Simulation summary

rSCAN gives monoclinic ordered PbSe0.6Te0.4 (110) (C2/m, #12) (8.3 Å film) a valence band maximum below the vacuum level of 4.88 eV.
GGA-PBEsol predicts that a sheet of Al5In3Ga4Te2Se10 (remark: doubtful) has a valence band maximum below the vacuum level of 5.58 eV.
GGA-PBE predicts that the (11-20) surface of BaSnF6 (R-3) (3.8 Å film) has a valence band maximum below the vacuum level of 9.02 eV.
r²SCAN gives wurtzite aluminium nitride (11-20) (4.7 Å film) a valence band maximum below the vacuum level of 5.58 eV. As measured, AlN (P63mc) has an ionisation energy of 9.5 eV (air-exposed epitaxial film, unchanged after sputter and anneal, synchrotron ARUPS).
HSE06@PBE predicts that a sheet of Ga4Se3S (Cm) (1 layer) (remark: doubtful) has a valence band maximum below the vacuum level of 6.30 eV.
RPBE predicts that a (010) thin film of CdHgZnTe3 (about 9 Å thick ({100} on the underlying tetragonal axes), with Se for the outermost Te) has a valence band maximum below the vacuum level of 5.29 eV.
GGA-PBEsol gives rhombohedral MgCdZn2S4 (11-20) (R3m, #160) (3.9 Å film) a valence band maximum below the vacuum level of 6.23 eV.
DFT-LDA predicts that rhombohedral ScInO3 (0001) (R-3, #148) (19.2 Å film) has a valence band maximum below the vacuum level of 6.58 eV.
HSE06@PBE gives monoclinic ordered PbS0.5Te0.5 (010) (C2/m, #12) (17.6 Å film) a valence band maximum below the vacuum level of 4.86 eV.
DFT-LDA gives an ultrathin sheet of monoclinic Sc2BiSbSe4Te2 (Cm, #8) (1 layer) (remark: doubtful) a valence band maximum below the vacuum level of 4.73 eV.
GGA-PBEsol predicts that rhombohedral PbSnSSe (11-20) (R3m, #160) (4.2 Å film) has a valence band maximum below the vacuum level of 4.73 eV.
HSE06@PBE predicts that trigonal ordered Ga0.5Al0.5P (11-20) (P3m1, #156) (9.7 Å film) has a valence band maximum below the vacuum level of 6.08 eV.
PW91 gives anatase-type zirconium oxide (110) (4.3 Å film) a valence band maximum below the vacuum level of 5.36 eV.
GGA-PBE gives orthorhombic Si2P2S (010) (Cmc21, #36) (9.4 Å film) a valence band maximum below the vacuum level of 5.41 eV.
HSE06@PBE gives the (010) surface of InGa2N3 (Cm) (10.0 Å film) a valence band maximum below the vacuum level of 6.01 eV.
DFT-LDA gives rhombohedral Ga3Al2As2Sb3 (11-20) (R3m, #160) (8.5 Å film) a valence band maximum below the vacuum level of 4.94 eV.
r²SCAN predicts that orthorhombic In3Ga2P3As2 (010) (Imm2, #44) (6.1 Å film) has a valence band maximum below the vacuum level of 5.09 eV.
HSE gives a (001) thin film of cadmium(II) oxide (about 12 Å thick, with Mg for the outermost Cd) a valence band maximum below the vacuum level of 5.93 eV.
rev-vdW-DF2 gives an ultrathin sheet of monoclinic ordered GeS0.5Se0.5 (P21/m, #11) (4 layers) a valence band maximum below the vacuum level of 4.88 eV. As measured, GeS0.5Se0.5 (alloy, Pnma) has an ionisation energy of 5.6 eV (XPS).
DFT-LDA predicts that an ultrathin sheet of monoclinic SnPtSe4 (C2/m, #12) (1 layer) has a valence band maximum below the vacuum level of 5.55 eV.
DFT-LDA gives diaspore-type HGaO2 (010) (6.0 Å film) a valence band maximum below the vacuum level of 7.77 eV.
PW91 gives tetragonal gamma-lithium metaaluminate (001) (6.3 Å film) a valence band maximum below the vacuum level of 6.44 eV.
PBE+D3(BJ) predicts that the (11-20) surface of CdZnSSe (R3m) (12.0 Å film) has a valence band maximum below the vacuum level of 5.65 eV.
AM05 predicts that a sheet of WMoTe4 (Cm) (1 layer) has a valence band maximum below the vacuum level of 4.81 eV.